Within r²SCAN, MoPt2-type VNi2 (-1.6% biaxial strain in the (010) plane) is found to have a cell volume per atom of 11.0 Å³ per atom. Experiment gives unstrained VNi2 (Immm) a volume of 11.57 Å³/atom (diffraction).
Au1 Ca2 Sb1 (space group Fm-3m, cubic) was studied in PET-OMat-S (machine-learned potential), where its cell volume per atom equals 26.7 Å³ per atom.
La2SeF2Cl2 (space group R-3m) was studied in r2SCAN+D3(BJ), where its cell volume per atom equals 22.6 Å³ per atom.
Within LDA, As1 Ni1 Pd1 (space group P-62m, hexagonal) is found to have a cell volume per atom of 13.2 Å³ per atom.
KTlAu4Nb2S8 (space group Pm) was studied in GGA-PBEsol, where its cell volume per atom equals 26.0 Å³ per atom.
Within GGA-PBEsol, Be2 Li1 Na1 Sb2 (space group P-3m1, trigonal) (+3.6% uniaxial strain along [11-20]) is found to have a cell volume per atom of 19.8 Å³ per atom.
Cd3ZnO4 (space group P-43m) (-0.5% biaxial strain in the (110) plane) was studied in r²SCAN, where its cell volume per atom equals 15.0 Å³ per atom.
Ba3 O9 Sr1 Ta2 (space group P63/m, hexagonal) was studied in GGA-PBEsol, where its cell volume per atom equals 16.2 Å³ per atom. In experiments on it, the volume is 16.35 Å³/atom (diffraction).
Within MACE-MPA-0 (machine-learned potential), TaP (tantalum monophosphide) (space group I41md, tetragonal) is found to have a cell volume per atom of 15.5 Å³ per atom.
Within PET-OMat-S (machine-learned potential), Ag1 Au3 La2 Si4 (space group C222, orthorhombic) is found to have a cell volume per atom of 19.8 Å³ per atom.
Within HSEsol, half-Heusler NaCdAs is found to have a cell volume per atom of 22.7 Å³ per atom. Experimentally, NaCdAs (Pnma) has a volume of 22.71 Å³/atom (diffraction).
Within GGA-PBEsol, Au1 Pt3 (space group I4/mmm, tetragonal) is found to have a cell volume per atom of 15.5 Å³ per atom.
Within GGA-PBEsol, Lu1 N3 W1 (space group R3c, rhombohedral) is found to have a cell volume per atom of 11.8 Å³ per atom.
Ti5Mo3 (space group Cmmm) was studied in SevenNet-0 (machine-learned potential), where its cell volume per atom equals 16.2 Å³ per atom.
Within PET-OMat-S (machine-learned potential), CdSiP2 (cadmium silicon diphosphide) (space group I-42d, tetragonal) is found to have a cell volume per atom of 21.7 Å³ per atom.
beta-gallium monoselenide (space group P63/mmc, hexagonal) (at 2 GPa) was studied in PBEsol+D3(BJ), where its cell volume per atom equals 22.2 Å³ per atom. When GaSe (P63/mmc) at ambient pressure is measured, the volume is 24.13 Å³/atom (diffraction).